First-principles data

monoclinic BiMoO4 (P2/c, no. 13) was studied in r2SCAN, where its volume equals 13.0 A^3/atom. Within the study of a defect (r²SCAN, against HSE06's band edges), a Co substitutional on Si in 6H-carborundum (P6_3mc, no. 186) is found to have a ΔH_f of the defect at E_F = E_VBM + E_g/2 in its most favorable growth limit of 3.77 eV. Within r2SCAN, the (131) surface of Ni4Si (Cmmm) is found to have a workfunction of 4.63 eV. The (110) surface of monoclinic Zn2AlO2N (Cc, no. 9) was studied in r2SCAN (remark: may be polar), where its E_surf equals 1.69 J/m^2. A Si substitutional on Zn in cubic ordered Mg0.125Zn0.875Se (F-43m, no. 216) was studied in the study of a defect in HSE06 (with r²SCAN's lattice and size correction), where its donor level below the CBM (HSE06) equals 0.68 eV and its HSE06 ionization energy of the deepest defect level, measured from the nearer band edge equals 0.68 eV. Within LDA, the (201) surface of orthorhombic LaNi4Si (Cmmm, no. 65) (no spin) is found to have a workfunction of 4.05 eV. Within r2SCAN, the (100) surface of cubic HgGa2O4 (Fd-3m, no. 227) is found to have an IP of 6.06 eV. CaNiSi2O6 clinopyroxene was studied in r2SCAN, where its heat of formation equals -2.79 eV/atom. The (100) surface of NaCl-type thorium nitride (slab: large) was studied in the study of adsorption in HSE06+D4 (starting from r²SCAN's structures), where its O* adsorption energy ΔE_ads (hybrid DFT, HSE06+D4) equals -2.052 eV. Within r2SCAN, tetragonal ordered CaTe0.25S0.75 (I4/mmm, no. 139) is found to have an incompressibility of 54 GPa. Within r2SCAN, K2NiF4-type Sr2MnO4 is found to have an incompressibility of 139 GPa. When it is measured, the bulk modulus is 129 GPa (layered perovskite, quoted from earlier high-pressure experiment). monoclinic magnesium metaniobate (C2/m, no. 12) was studied in r2SCAN, where its incompressibility equals 115 GPa. The (100) surface of HfZnAl (Imma) was studied in r2SCAN, where its E_surf equals 1.91 J/m^2. Within r2SCAN, NiCo2S4 (Fd-3m) is found to have a magnetic moment of 0.00 μB per atom. rhombohedral Mg2RuZn3 (R-3m, no. 166) was studied in r2SCAN, where its G equals 49 GPa and its modulus of elasticity in tension equals 127 GPa. Within r2SCAN, the (110) surface of tetragonal HgPb3 (P4/mmm, no. 123) (remark: on (110), N next to Pb, H to Hg and Pb) is found to have a r2SCAN dissociative adsorption energy of NH3 (adjacent fragments) of 1.29 eV. Within r2SCAN, Y5Ge3C (P63/mcm) is found to have a volume of 22.6 A^3/atom. triclinic ErCuW2O8 (P-1, no. 2) was studied in r2SCAN (remark: 4f moments left out), where its magnetic moment equals 0.00 μB per atom. 1T'-tantalum(IV) telluride (C2/m, no. 12) was studied in rev-vdW-DF2, where its heat of formation equals -0.35 eV/atom. trigonal iridium(IV) sulfide (P-3m1, no. 164) was studied in r2SCAN, where its heat of formation equals -0.38 eV/atom. When IrS2 (Pnma) is measured, the formation enthalpy is -138 kJ/mol, or -0.4768 eV/atom. monoclinic Ni7Rh3 (C2/m, no. 12) was studied in r2SCAN, where its crystal density equals 10.19 g/cm3, its energy above the convex hull of competing phases equals 16 meV per atom, its cohesive energy E_c equals 4.88 eV/atom and its DOS at E_F equals 1.08 per eV per atom. Within HSE06, monoclinic Tl3DySe3 (P2_1/m, no. 11) (remark: 4f levels left out) is found to have a theoretical smallest direct gap of 2.00 eV and a theoretical E_gap with SO coupling of 1.31 eV. tetragonal CuHg2BSe4 (I-42m, no. 121) was studied in r2SCAN, where its magnetic moment equals 0.00 μB per atom. trigonal LiY3Zn2 (P-3m1, no. 164) was studied in RPBE, where its E_ads(H) from RPBE equals -1.09 eV, its E_ads(N) from RPBE equals -2.28 eV and its RPBE adsorption energy of H relative to that of N equals 1.19 eV. tetragonal Sr20Au7ScO32 (I-42m, no. 121) was studied in r²SCANh, where its heat of formation equals -2.29 eV/atom. Sr3Zn3Ga (C2/m) was studied in r2SCAN, where its crystal density equals 4.53 g/cm3, its energy above the convex hull of competing phases equals 17 meV per atom, its cohesive energy E_c equals 2.09 eV/atom and its DOS at E_F equals 0.62 per eV per atom. Within r²SCANh, Zn12W11SeO48 (C2) is found to have a magnetic moment of 0.00 μB per atom. A H interstitial defect in rhombohedral gold(III) oxide chloride (R-3, no. 148) was studied in r²SCAN+rVV10, against HSE06's band edges, where its deepest defect level measured from the nearest band edge equals 0.65 eV, its defect donor level below the conduction band edge equals 0.65 eV and its formation energy of interstitial H⁺ with the Fermi level at the valence band maximum equals -1.55 eV. Within r²SCAN+U+rVV10, tetragonal CrTiNbO6 (P4_2nm, no. 102) is found to have a crystal density of 5.00 g/cm3 and an energy above the convex hull of competing phases of 6 meV per atom. The (112) surface of orthorhombic ZrPdSb (Pnma, no. 62) was studied in r2SCAN, where its workfunction equals 4.37 eV. Within r²SCAN+rVV10, monoclinic Ga2AlAsTe3 (Pc, no. 7) is found to have an incompressibility of 44 GPa. A neutral O-site vacancy in rhombohedral CaHf(BO3)2 (R-3, no. 148) was studied in r2SCAN, where its change in total supercell magnetisation on introducing a vacancy equals 0.00 Bohr magnetons.